Task: estimate the PET-OMat-S (machine-learned potential) result for monoclinic ordered In0.5Ga0.5P0.5Sb0.5 in #8 (-0.8% uniaxial deformation along [001]).
Answer: average volume per atom 27.9 A^3/atom

Task: estimate the r²SCAN result for an isolated sheet of InS (in the InSe lattice).
Answer: electron affinity χ 4.85 eV

Q: What does SevenNet-l3i5 (machine-learned potential) give for monoclinic Li2PbO2 in #15 (remark: doubtful: it relaxed to a cell whose proportions differ from the given one's by over 8%)?
A: The bulk elastic modulus is 35 GPa.

Q: What does GW (G0W0@PBEsol) give for anatase HfO2 (pressurized to 9 GPa)?
A: The computed band-gap energy is 6.45 eV.
In the lab, HfO2 (monoclinic, P21/c) at ambient pressure shows a band gap of 5.7 eV.

Q: What does PBE+D3(BJ) give for wurtzite BN (+3% (0001) biaxial strain, out-of-plane dimension fixed)?
A: The computed band-gap energy is 5.41 eV.
As measured, unstrained BN (hexagonal, P63/mmc) has a band gap of 6.4 eV (approximate).

Q: What does GGA-PBEsol give for Pb2SnTiO6 in Amm2 (+0.5% biaxial strain in the (001) plane)?
A: The strain energy per atom is 0.386 meV per atom and the average in-plane normal stress (+ tensile, − compressive) is 1.050 GPa.

Q: What does vdW-DF-cx give for hexagonal FeTaP2I2 in #187 (biaxial ε∥ = +0.8%, (0001) plane)?
A: The DOS near EF (about ±0.2 eV) is 0.647 states/eV per atom, the spin polarization near the Fermi level is -35.58 % and the largest atomic spin magnetic moment is 1.283 μ_B.

Q: What does r²SCAN give for monoclinic AlBiFe2O6 in #12 (remark: not the ground state)?
A: The net magnetic moment μ is 0.60 μB per atom.

Q: What does GGA-PBEsol give for orthorhombic CaPbCuO3 in #44 (pressurized to 2.5 GPa)?
A: The DOS near EF (about ±0.2 eV) is 0.145 states/eV per atom.

Task: estimate the GGA-PBE result for rhombohedral Y2In3N5 in #166 (remark: doubtful: it includes the strain energy of another functional's geometry).
Answer: formation energy from the elements -0.68 eV/atom

Task: estimate the GGA-PBEsol result for trigonal ordered In0.5Ga0.25Al0.25N in #156 (-2.4% uniaxial deformation along [0001]).
Answer: hole effective mass (harmonic mean over directions) 0.332 m₀, strain energy per atom 6.226 meV per atom and σ_uniaxial (tensile > 0) -6.063 GPa

Q: What does GGA-PBEsol give for BaCdBiF in P4/nmm (+2% uniaxial strain along [001])?
A: The computed lowest direct bandgap is 0.210 eV.

Q: What does HSE give for beta-Si3N4 in #176?
A: The computed lowest direct bandgap is 5.958 eV.
In the lab, Si3N4 (Fd-3m) shows a band gap of 4.85 eV (powder, soft X-ray emission and absorption).

Task: estimate the PET-OMAD-S (machine-learned potential) result for orthorhombic ordered In0.4Ga0.6Sb0.4As0.6 in #44.
Answer: average volume per atom 27.2 A^3/atom

Q: What does DFT-LDA give for InScZnO4 in R3m (+1% biaxial strain in the (0001) plane)?
A: The perpendicular strain ε⊥ along the (0001) normal is -0.899 %.

Task: estimate the GGA-PBEsol result for RbLaTa2O7 in P4/mmm (+3% biaxial strain in the (110) plane).
Answer: strain energy per atom 11.48 meV per atom and average in-plane normal stress (+ tensile, − compressive) 4.063 GPa

Q: What does MACE-MPA-0 (machine-learned potential) give for trigonal NbWCrN3 in #156 (remark: not the ground state)?
A: The frequency of the lowest Γ-point optical mode (negative values denote imaginary frequencies) is 104.1 cm^-1.

Task: estimate the GGA-PBEsol result for cubic ordered Sn0.25Si0.75C in #215 (-0.8% uniaxial deformation along [111]).
Answer: me* 0.52 m₀

Task: estimate the GGA-PBEsol result for cubic Os2FeSn in #225.
Answer: frequency of the lowest Γ-point optical mode (negative values denote imaginary frequencies) 136.7 cm^-1

Task: estimate the GGA-PBE result for trigonal TaGeSi in #153 (biaxial ε∥ = +2%, (11-20) plane).
Answer: DOS near EF (about ±0.2 eV) 0.402 states/eV per atom, strain energy per atom 14.97 meV per atom and average in-plane normal stress (+ tensile, − compressive) 7.358 GPa

Q: What does GFN1-xTB (tight binding) give for rhombohedral HfSi4C5 in #160 (remark: doubtful)?
A: The hole effective mass (harmonic mean over directions) is 2.045 m₀.

Q: What does GW (G0W0@PBE) give for hexagonal AlBN2 in #187?
A: The computed lowest direct bandgap is 4.226 eV.

Task: estimate the r²SCAN result for rock-salt SnSe in Fm-3m.
Answer: bulk elastic modulus 54 GPa
Experimentally, SnSe (GeS-type orthorhombic (Phase I), Pnma) has a bulk modulus of 39.8 GPa (powder, 300 K, EOS fit to synchrotron XRD P-V data).

Q: What does MS2 give for B2 NiAl in #221 (biaxial ε∥ = -2%, (110) plane)?
A: The DOS near EF (about ±0.2 eV) is 0.399 states/eV per atom, the Fermi velocity averaged over the Fermi surface is 7.174 10⁵ m/s, the strain energy per atom is 9.890 meV per atom and the average in-plane normal stress (+ tensile, − compressive) is -8.483 GPa.

Task: estimate the PET-OMat-S (machine-learned potential) result for rhombohedral ordered In0.5Ga0.5As0.5Sb0.5 in #160 (pressurized to 6 GPa).
Answer: frequency of the lowest Γ-point optical mode (negative values denote imaginary frequencies) 27.55 cm^-1

Q: What does DFT-LDA give for corundum-type Ti2O3?
A: The DOS near EF (about ±0.2 eV) is 0.536 states/eV per atom.

Task: estimate the r²SCAN result for CoNi3Si8 in Pmmm (-0.75% biaxial strain in the (001) plane).
Answer: computed band-gap energy 0.00 eV

Q: What does PET-OMat-S (machine-learned potential) give for HfTa3O8 in C2/m (remark: without LO-TO splitting)?
A: The highest optical phonon frequency at Γ is 674 cm^-1.

Q: What does GGA-PBEsol give for orthorhombic ordered Ga0.25In0.75Sb in #38?
A: The frequency of the lowest Γ-point optical mode (negative values denote imaginary frequencies) is 31.27 cm^-1.

Q: What does PET-OMat-S (machine-learned potential) give for hexagonal YAlS3 in #194 (pressurized to 2.5 GPa)?
A: The average volume per atom is 21.5 A^3/atom.

Task: estimate the GGA-PBE result for tetragonal RuCoNiSi6 in #107.
Answer: unit-cell parameter a 3.826 angstrom, lattice parameter c 16.89 angstrom, mass density 5.201 g/cm³ and mean nearest-neighbor separation 2.344 angstrom

Task: estimate the SevenNet-l3i5 (machine-learned potential) result for trigonal WTaAl10 in #149.
Answer: formation energy from the elements -0.19 eV/atom